Simulation summary

When LuNi2B2C [I4/mmm] (+1.5% uniaxial strain along [001]) is calculated with hybrid DFT (HSE06), the computed energy gap is 0.00 eV. Experiment gives unstrained LuNi2B2C (I4/mmm) a band gap of 0 eV (a metal, no gap).

When Zn2Mg2SeTe3 [R3m] (+1% uniaxial strain along [11-20]) is calculated with rSCAN, the computed energy gap is 1.95 eV.

When Ga2AlPAs2 [#119] (ε_biax = -0.8% in the (001) plane) is calculated with DFT-LDA, the computed energy gap is 1.30 eV.

We ran hybrid DFT (HSE06) on strontium hexafluoroplumbate(IV) (SrPbF6) [#149] and found that its computed energy gap is 5.87 eV.

When Al4Si4TeS3 [Pm] is calculated with hybrid DFT (HSE06), the computed energy gap is 1.82 eV.

When In4S4TeSe [Imm2] (+1.5% shear strain between [010] and [001]) is calculated with rMS-RPBEl, the computed energy gap is 1.84 eV.

We ran DFT (r2SCAN) on Zr6Cr3NiIr2 [Cmmm] and found that its computed energy gap is 0.00 eV.

When KPbIrH6 [#156] is calculated with DD-r2SCANH, the computed energy gap is 3.38 eV.

We ran hybrid DFT (HSE06) on Ga2At3 [#141] (ε_biax = +0.75% in the (110) plane) and found that its computed energy gap is 0.00 eV.

We ran DD-r2SCANH on Fr2CdH4 [I4/mmm] and found that its computed energy gap is 3.16 eV.

We ran GW (G0W0 from r2SCAN) on SrYScTe4 [P2/m] (+0.8% biaxial strain in the (001) plane) and found that its computed energy gap is 1.77 eV.

When BaB2GeO6 [#148] is calculated with hybrid DFT (HSE06), the computed energy gap is 6.15 eV.

When AuBO2 [#9] is calculated with MGGAC, the computed energy gap is 1.56 eV.

We ran r2SCAN+rVV10 on Ga3AlAs3N [#25] (fixed Ga3AlP3N cell) and found that its computed energy gap is 0.00 eV.

When CdB [#166] is calculated with hybrid DFT (HSE06), the computed energy gap is 0.00 eV.

When In4GaAs3Sb2 [#160] (at p = 6 GPa) is calculated with hybrid DFT (HSE06), the computed energy gap is 0.00 eV.

We ran DFT (PBEsol) on Pb3SeO4I2 [#38] and found that its computed energy gap is 1.40 eV.

We ran LAK on K2ThI5Br [#8] and found that its computed energy gap is 3.66 eV.

We ran hybrid DFT (HSE06) on Mg2CdHgS2Se2 [#25] (ε_biax = -1.5% in the (010) plane) and found that its computed energy gap is 1.97 eV.

When In2Si [#140] (fixed In2Al cell) is calculated with HSEsol, the computed energy gap is 0.00 eV.

We ran PBEsol+DMFT on WMoSi2C4 [#156] and found that its computed energy gap is 0.00 eV.

We ran BEEF-vdW on SrCaAu2Al2 [#164] (fixed SrCaAu2Ga2 cell) and found that its computed energy gap is 0.00 eV.

We ran hybrid DFT (HSE06) on Cd2Zn3Te5 [#119] and found that its computed energy gap is 1.80 eV. In experiments on Cd0.4Zn0.6Te (alloy, zincblende, F-43m), the optical gap is 1.7 eV (film, direct, thermally evaporated, annealed at 400 C in Ar, UV-VIS-NIR spectroscopy).

We ran OFR2 on Ba4Hf3O10 [I4/mmm] and found that its computed energy gap is 3.71 eV.

When ZnP2 [P63/mmc] (on the lattice of HgP2) is calculated with hybrid DFT (HSE06) (remark: doubtful: it relaxed to a cell whose proportions differ from the given one's by over 8%), the computed energy gap is 0.00 eV. Experimentally, unstrained ZnP2 (P41212) has a band gap of 2.18 eV (single crystal, 293 K).

We ran hybrid DFT (HSE06) on BaAl2Se2Te2 [#66] (uniaxial strain ∥ [100]: +1%) and found that its computed energy gap is 2.89 eV.

When NiSn2 [#58] is calculated with WC, the computed energy gap is 0.00 eV.

When Nb2TaVC2 [#8] is calculated with AM05, the computed energy gap is 0.00 eV.

We ran DD-r2SCANH on SrCd2TeO6 [#148] and found that its computed energy gap is 4.43 eV.

When CaCuP [P63/mmc] is calculated with hybrid DFT (HSE06) (remark: doubtful), the computed energy gap is 0.46 eV. Experimentally, CaCuP (hexagonal, planar Cu-P sheets, P63/mmc) has a band gap of 0.9 eV (film, optical transmission and reflection).

We ran rMS-RPBEl on ScGe2NbO8 [#82] and found that its computed energy gap is 3.15 eV.

We ran HISS on Pt7Cu [#225] and found that its computed energy gap is 0.00 eV.